DFT results

compound  space group  system  theory  calculated minimum vertical band gap [eV]  experiment
In3ScAl2N6  P31m, #157  [11-20] axis strained uniaxially by -2.4%  HSEsol  2.139  -
MgZn2Se3  Imm2, #44  -  HSE06@PBE  2.675  -
Sc3GaAl2N6  Amm2, #38  under biaxial strain of -1.2% in the (100) plane  LAK  2.664  -
Zn2GeSiN4  Pc, #7  (010) plane strained biaxially by +3%, remaining dimensions unchanged  HSE06@PBE  3.649  -
Ga3As2N  Cc, #9  -  GGA-PBEsol  0.171  -
demicheleite-(I) (BiSI)  Pnma, #62  -  AM05  1.746  smallest direct gap = 1.63 eV (room-temperature photoluminescence peak)
MgZn2O3  P63mc, #186  under biaxial strain of +2% in the (10-10) plane  PBE+D3  1.348  MgZn2O3 (alloy, P63mc): band gap = 3.99 eV (film, optical transmission)
2H-WSe2  -  under biaxial strain of +1.6% in the (0001) plane  GFN1-xTB (tight binding)  1.743  unstrained WSe2 (P63/mmc): smallest direct gap = 1.69 eV (0 K, reflectance of the A exciton)
HfZrSn2Se8  -  two-dimensional (2D) nanosheet, lattice fixed to that of HfZrSn2S8  HSE  1.276  -
CdHgZnS3  P3m1  -  GGA-PBE  0.468  -
SnSi2O6  C2, #5  lattice fixed to that of Si2GeO6  GGA-PBE  3.453  -
SiO2  C2, #5  under biaxial strain of +2% in the (001) plane  LDA  5.391  unstrained SiO2 (P42/mnm): optical gap = 8.75 eV (single crystal, 290 K, optical absorption threshold)
Al2AsSb  P3m1, #156  under biaxial strain of +2% in the (0001) plane  GW (G0W0@PBEsol)  0.809  -
BePb3S3Se  R3m, #160  -  HSE  1.711  -
Hf3Sn3N8  R3, #146  -  GGA-PBEsol  1.177  -
BiSb7Te12  R3m, #160  under biaxial strain of -1% in the (0001) plane  HSE  0.203  -
HfZrSi2O8  Amm2, #38  external pressure of 6 GPa  GW (G0W0@PBE)  4.462  -
Cs2S3  Cmc21, #36  -  GGA-PBE  1.399  -
LaLuAl2O6  R32  on the lattice of LaScAl2O6  optB88-vdW  4.827  -
sinoite (Si2N2O)  -  -  r²SCAN  5.497  -
SnSi5C6  Cm, #8  [001] axis strained uniaxially by +1.5%  GGA-PBEsol  2.285  -
Si3N4  I-43d, #220  lattice fixed to that of Ge3N4  HSE06@PBE  4.372  unstrained Si3N4 (γ, spinel, Fd-3m): band gap = 5.05 eV (direct)
pyrochlore Y2Hf2O7  -  [110] axis strained uniaxially by -1%  GGA-PBE  3.282  -
MgZnTe2  P3m1, #156  -  r²SCAN  1.819  -
Y3GaN4  P3m1, #156  -  GW (G0W0@PBE)  1.853  -
Zr4HfO10  R-3m, #166  (0001) plane strained biaxially by +2%, remaining dimensions unchanged  HSEsol  5.175  -
tetragonal BaTiO3  P4mm  -1% uniaxial strain along [001]  GGA-PBEsol  2.127  unstrained BaTiO3 (tetragonal, P4mm): smallest direct gap = 3.13 eV (single crystal, 298 K, from k^2 extrapolation, optical absorption edge)
GaAlO3  R3, #146  under biaxial strain of +0.75% in the (0001) plane  HSE06@PBE  5.189  GaAlO3 (alloy, R-3c): band gap = 6.45 eV (film, XPS energy-loss onset)
alpha-cristobalite-like CO2  P41212, #92  -  LDA  6.674  -
Na2CdF2Cl2  P4/mmm, #123  -  PBE0  6.014  -
Zr3SnS8  -  two-dimensional (2D) nanosheet  HSE  0.889  -
cotunnite-type CaH2  Pnma, #62  (010) plane strained biaxially by -2.4%, remaining dimensions unchanged  WC  3.602  -